Calculated properties

compound; space group; case; observed; method; volume [Å³ per atom]
Cu3AgNi; Imm2; -; -; r²SCAN; 12.4
AlLuY2O; P4/mmm; under 10 GPa pressure; -; GGA-PBEsol; 18.2
Ti2Sn; P63/mmc; -1.5% biaxial strain in the (0001) plane; unstrained Ti2Sn (P63/mmc): volume = 17.81 Å³/atom (diffraction); HSE; 17.5
Hf3S2Se3Te; P3m1; -; -; rVV10; 25.6